Calculated properties

Task: estimate the vdW-DF-cx result for a neutral Ge-on-Bi antisite in Ge2BiGaTe5 (R3m) (36-atom cell, from the pure elements) (remark: doubtful: it includes the strain energy of another functional's geometry).
Answer: formation energy E_f 0.10 eV

Q: What does rMS-RPBEl give for Al2Ga2YLa (11-20) (P-3m1) (8.6 Å film)?
A: The DOS within ~0.2 eV of E_F is 0.559 states/eV per atom.

Task: estimate the HSE06 result for Pd10Mn (C2/m) (remark: doubtful: it includes the strain energy of another functional's geometry).
Answer: formation energy -0.24 eV atom⁻¹

Task: estimate the PBEsol result for Al2Au2Zr (100) (P4/nmm) (6.1 Å film).
Answer: electron work function 4.44 eV

Task: estimate the PBEsol result for Nb4Ta2CN5 (P-6m2).
Answer: DOS within ~0.4 eV of E_F 0.292 states/eV per atom

Task: estimate the rev-vdW-DF2 result for a Cd_Cr center in CrRb2H5 (P4/mmm) (1 in 4) (remark: not the ground state).
Answer: net spin magnetic moment per cell 10 μ_B and max. atomic spin moment m_s 2.899 μ_B

Task: estimate the r2SCAN result for Be3MgGe4P8 (C2).
Answer: formation energy -0.31 eV atom⁻¹

Q: What does PBEsol give for Cs2RhF6 (P-3m1)?
A: The max. atomic spin moment m_s is 0.531 μ_B.

Task: estimate the r2SCAN result for CaCu2AsP (P3m1).
Answer: cell length a 3.903 angstrom, cell length c 6.910 angstrom, calculated density 4.974 g/cc, average nearest-neighbour interatomic distance 2.438 angstrom and average distance d_avg from P to the 4 nearest atoms 2.329 angstrom

Task: estimate the r2SCAN result for Pd3V (Pm-3m).
Answer: DOS within ~0.4 eV of E_F 0.967 states/eV per atom, spin polarisation near the Fermi level 58.35 % and max. atomic spin moment m_s 1.613 μ_B

Task: estimate the r2SCAN result for La2O3 (Pnma).
Answer: V/N 15.8 Å^3/atom
Experiment gives La2O3 (Ia-3) a volume of 18.62 Å³/atom (diffraction).

Task: estimate the LDA result for Sn2HfS4Se2 (C2/m) (remark: doubtful: the gap is so narrow that the bands may be inverted).
Answer: hole effective mass (harmonic mean over directions) 0.305 m₀